[r2SCAN meta-GGA] rhombohedral Ag2ZrTeO6 in R3: E_f = -1.6 eV atom⁻¹
[r2SCAN meta-GGA] monoclinic KCu2Sb2 in C2/m: E_f = -0.2 eV atom⁻¹
[r2SCAN+rVV10] 2H-NbSe2: E_f = -1.0 eV atom⁻¹
[r2SCAN+rVV10] tetragonal CdSnGeAsP in I4_1md: E_f = 0.0 eV atom⁻¹
[r2SCAN meta-GGA] trigonal Al2TiN3 in P-3m1: E_f = -1.5 eV atom⁻¹
[r2SCAN meta-GGA] defect chalcopyrite CdGa2Se4: E_f = -0.8 eV atom⁻¹
[r2SCAN+U+rVV10] rhombohedral Cr3MoO6 in R3: E_f = -2.3 eV atom⁻¹
[r2SCAN meta-GGA] tetragonal SmCu2Sn2 in P4/nmm: E_f = -0.4 eV atom⁻¹
[r2SCAN meta-GGA] orthorhombic CsMgH3 in Pmmn: E_f = -0.3 eV atom⁻¹
[HSE06+D3] AsPO4 in Pnma: E_f = -1.8 eV atom⁻¹
[r2SCAN meta-GGA] C49 ZrSi2: E_f = -0.7 eV atom⁻¹ [expt.: formation enthalpy = -159.4 kJ/mol (orthorhombic, 298 K)]
[r2SCAN+rVV10] tetragonal ordered BeTe0.5Se0.5 in P-4m2: E_f = -0.7 eV atom⁻¹
[r2SCAN meta-GGA] trigonal Na2Pb2Ge2O7 in P-3: E_f = -1.7 eV atom⁻¹
[r2SCAN meta-GGA] monoclinic BaPd3P2 in C2/m: E_f = -0.8 eV atom⁻¹
[r2SCAN meta-GGA] NdScO3 in Pnma: E_f = -3.8 eV atom⁻¹
[r2SCAN meta-GGA] MgZr2Ag in P4/mmm: E_f = 0.0 eV atom⁻¹
[r2SCAN meta-GGA] Sr3OTe2 in C2/c: E_f = -2.3 eV atom⁻¹
[r2SCAN meta-GGA] tetragonal ThOsSi3 in I4mm: E_f = -0.7 eV atom⁻¹
[r2SCAN meta-GGA] FeSi-type RuSi: E_f = -0.7 eV atom⁻¹ [expt.: RuSi (phase not stated): formation enthalpy = -67 kJ/mol, or -0.347 eV/atom (298 K)]
[r2SCAN meta-GGA] orthorhombic ScBO3 in Cmcm: E_f = -3.2 eV atom⁻¹
[r2SCAN+rVV10] CdI2-type GeS2: E_f = -0.3 eV atom⁻¹ [expt.: GeS2 (P21/c): formation enthalpy = -0.431 eV per atom (at 298 K, by fluorine bomb calorimetry)]
[r2SCAN meta-GGA] Ca4Fe9O17 in C2: E_f = -2.1 eV atom⁻¹
[r2SCAN+D4] HfAsTe in Immm: E_f = -0.9 eV atom⁻¹
[r2SCAN meta-GGA] wurtzite GaN in P63mc: E_f = -0.7 eV atom⁻¹ [expt.: formation enthalpy = -37.7 kcal/mol (standard heat of formation extracted from N2 equilibrium pressure curve, equilibrium N2 pressure)]
[r2SCAN meta-GGA] monoclinic Ga2Se5 in C2: E_f = -0.5 eV atom⁻¹
[r2SCAN meta-GGA] hexagonal Zr2Fe3Ga in P6_3/mmc: E_f = -0.3 eV atom⁻¹
[r2SCAN meta-GGA] monoclinic BaBiO3 in C2/m: E_f = -2.0 eV atom⁻¹
[r2SCAN meta-GGA] Nd2Sn2O7 in Fd-3m: E_f = -2.8 eV atom⁻¹ [expt.: formation enthalpy = -3061 kJ/mol (drop solution calorimetry with the oxides' enthalpies)]
[optB86b-vdW] hexagonal Hf2CSb in P6_3/mmc: E_f = -0.8 eV atom⁻¹
[rev-vdW-DF2] α-As: E_f = 0.0 eV atom⁻¹ [expt.: As (γ, yellow, cubic): formation enthalpy = 3.5 kcal/mol (298 K)]
[r2SCAN+rVV10] Ba3CaP2Cl2 in Cm: E_f = -2.0 eV atom⁻¹
[vdW-DF-cx] trigonal Bi2Ge2Se5 in P-3m1: E_f = -0.3 eV atom⁻¹